Simulation summary

formula & symmetry & method & elastic Debye temperature θ$_D$ [K] & observed \\
\hline
tetragonal yttrium scandium indium nitride YSc$_2$InN$_4$ & I-4m2 & PBE & 639.5 & - \\
orthorhombic Ga$_3$Al$_3$P$_5$As & Pmm2 & PET-MAD-S 1.6 (machine-learned potential) & 440.9 & - \\
rhombohedral ordered Mg$_{0.5}$Zn$_{0.5}$SiO$_3$ & R3 & PBEsol & 758.0 & - \\
Li2Ag2SeTe & P4mm & PBE+D3 & 179.0 & - \\
monoclinic LiPSe$_2$ & Cc & PET-OMAD-S+D3(BJ) (machine-learned potential) & 297.4 & - \\
monoclinic ordered Sn$_{0.5}$Ge$_{0.5}$Si$_2$N$_4$ & Pm & PET-OMAD-S (machine-learned potential) & 627.8 & - \\
monoclinic InB$_5$AsSb$_5$ & Cm & PET-OMAD-S (machine-learned potential) & 361.7 & - \\
Mg2TiSiO6 & Cm & PBEsol & 642.5 & - \\
zinc blende cadmium(II) sulfide & F-43m & Stillinger-Weber (force field) & 331.6 & CdS (P63mc): Debye temperature 219 K \\
MnTe & Cmc21 & r²SCAN & 166.9 & MnTe (hexagonal, P63/mmc): Debye temperature 160 K \\
hexagonal Li$_2$Zn intermetallic & P6/mmm & r²SCAN & 340.6 & - \\
wurtzite gallium(III) nitride & P6$_3$mc & PBE & 608.5 & Debye temperature 600 K (298 K) \\
Sc3InN4 & R-3m & PBE & 694.3 & - \\
bct tin & I4/mmm & revPBE & 134.7 & Sn (phase not stated): Debye temperature 200 K (metallic tin) \\
rock-salt HfN & Fm-3m & PBEsol & 515.5 & Debye temperature 291 K (NaCl type, 298 K, diffraction, X-ray Debye-Waller factors) \\
tetragonal Mo$_2$RuCo intermetallic & P4/mmm & PBEsol & 481.4 & - \\
trigonal sodium gold selenide NaAu$_3$Se$_2$ & P-3m1 & vdW-DF-cx & 114.9 & - \\
orthorhombic yttrium scandium indium nitride YSc$_2$In$_2$N$_5$ & Immm & PBE & 590.5 & - \\
tetragonal titanium niobium carbide TiNbC$_2$ & P4/mmm & r²SCAN & 869.4 & - \\
NiPd3 & Pm-3m & rev-vdW-DF2 & 324.2 & - \\
monoclinic yttrium scandium aluminum nitride YSc$_2$AlN$_4$ & P2/m & r2SCAN+rVV10 & 795.3 & - \\
InAlSb2 & P-4m2 & PBE & 228.4 & - \\
orthorhombic Li$_2$In intermetallic & Cmcm & PBE & 272.3 & - \\
rhombohedral ordered PbS$_{0.5}$Se$_{0.5}$ & R-3m & PET-OMat-S (machine-learned potential) & 193.7 & - \\
PbWO4 & I41/amd & r²SCAN & 195.9 & - \\
wurtzite zinc(II) oxide & P6$_3$mc & PBE & 397.8 & Debye temperature 419 K (298 K, from elastic constants, sound velocities) \\
monoclinic sodium chromite & C2/m & r²SCAN & 695.8 & - \\
Ga2Al2AsSb3 & Pm & MACE-MPA-0 (machine-learned potential) & 261.2 & - \\
trigonal BeZn$_2$SSe$_2$ & P3m1 & PBEsol & 331.7 & - \\
face-centered cubic nickel & - & LDA & 524.5 & Debye temperature 375 K (fcc, mean value) \\
AlN & Fm-3m & MACE-MPA-0 (machine-learned potential) & 1190 & AlN (P63mc): Debye temperature 966 K (single crystal, from elastic constants, average of measured single-crystal elastic constants) \\
WZ indium(III) phosphide & - & r²SCAN & 303.1 & InP (zincblende, F-43m): Debye temperature 321 K (0 K) \\